{"formula": "B1 Be1 N1 Ti1", "sg": "P-3m1", "xc": "r2SCAN", "magnetic moment per atom [μB per atom]": 0.0}
{"formula": "Ge4 Na1 Rh3 Ru3", "sg": "P-6m2", "xc": "a learned potential, on a structure that the potential relaxed and DFT didn't", "MLIP-relaxed volume (no DFT relaxation) [Å3/atom]": 15.12, "E_f (MLIP energy and geometry, not DFT-relaxed) [eV/atom]": -0.293, "ΔE_MLIP vs. competing phases (MLIP-relaxed, not DFT-relaxed) [meV atom⁻¹]": 108}
{"formula": "F3 Fe1 Li1", "sg": "Fddd", "xc": "r2SCAN+U", "maximum atomic magnetic moment μ_max [Bohr magnetons]": 3.44, "saturation magnetization [T]": 0.00, "E(lowest non-FM order) − E(FM) [meV per magnetic atom]": -1.1}
{"formula": "tavorite-type Fe(SO4)(OH)", "sg": "C2/c", "xc": "r2SCAN+rVV10", "mean atomic volume [Å3/atom]": 11}
{"formula": "Mg5O4F2", "sg": "P-3m1", "xc": "vdW-DF3-opt2", "magnetic moment per atom [μB per atom]": 0.0}
{"formula": "Ni5V2O9F3", "sg": "P1", "xc": "HSE06", "calculated Eg (direct) [eV]": 2.28}
{"formula": "Li2 Mg1 Si1", "sg": "P-43m", "xc": "HSE06", "magnetic moment per atom [μB per atom]": 0.0}
{"formula": "Ba2 Co1 O3", "sg": "P-1", "xc": "r2SCAN+U", "formation energy from the elements [eV/atom]": -2.4}
{"formula": "LaRuP", "sg": "P63/mmc", "xc": "PBEsol", "formation energy from the elements [eV/atom]": -1.0}
{"formula": "Al1 Ba2 Se5 Y1", "sg": "P-1", "xc": "r2SCAN+rVV10", "magnetic moment per atom [μB per atom]": 0.0}
{"formula": "BPO4", "sg": "P1", "xc": "r2SCAN", "mean atomic volume [Å3/atom]": 10, "measured": "BPO4 (P3121): volume = 9.48 Å³/atom (diffraction)"}
{"formula": "Nb1 O4 Tl1", "sg": "P2/c", "xc": "HSE06", "calculated VBM–CBM gap [eV]": 3.6}
{"formula": "L12 VAl3", "xc": "r2SCAN", "mean atomic volume [Å3/atom]": 15}
{"formula": "B2 Ru5 Sn1 Ta2", "sg": "P4/mbm", "xc": "PBE", "mean atomic volume [Å3/atom]": 14}
{"formula": "Hf3 Ni2 Si4 Ti1", "sg": "Cm", "xc": "r2SCAN", "K0 [GPa]": 174}
{"formula": "Br1 Ca1 Fe1 O2", "sg": "P4mm", "xc": "r2SCAN+rVV10", "calculated Eg (direct) [eV]": 1.31}
{"formula": "F3 V1", "sg": "Fd-3m", "xc": "r2SCAN+U", "formation energy from the elements [eV/atom]": -3.2, "measured": "F3 V1 (R-3c): formation enthalpy = -1263 kJ/mol, or -3.272 eV/atom (quoted experimental enthalpy)"}
{"formula": "B2 Mn1 O4", "sg": "Pmna", "xc": "the learned potential PET-OMATPES, at its own relaxed structure and not DFT's", "V0 (MLIP-relaxed structure) [Å3/atom]": 8.12, "MLIP formation energy (MLIP-relaxed structures) [eV/atom]": -2.227, "formation energy with respect to competing phases, with relaxations and energies from the same ML interatomic potential [meV atom⁻¹]": 209}
{"formula": "Ca1 Ge1 Sr1", "sg": "Pnma", "xc": "r2SCAN", "ρ [g/cm3]": 3.58, "E_hull (compound itself excluded from the hull) [meV atom⁻¹]": 98, "cohesive energy [eV/atom]": 3.22}
{"formula": "Ni2PdO3", "sg": "P-3m1", "xc": "r2SCAN+U", "mean atomic volume [Å3/atom]": 10}
{"formula": "PrIr2B2", "sg": "Fddd", "case": "no spin", "xc": "PBE", "mean atomic volume [Å3/atom]": 15}
{"formula": "In1 K1 Te2", "sg": "I4/mcm", "xc": "r2SCAN+rVV10", "calculated Eg (direct) [eV]": 1.54}
{"formula": "Li2Fe3Ni9SiP6", "sg": "P-6", "case": "double counting: fixed, kelvin: 600", "xc": "PBEsol+DMFT at 600 K with a fixed double counting", "proportion of states on the magnetic ions at the poorer edge of the DMFT band gap, defined as 0 if the gap is absent or set by a broad band [%]": 0.0}
{"formula": "Cu1 O3 Pb1", "sg": "Cc", "xc": "r2SCAN", "formation energy from the elements [eV/atom]": -0.8}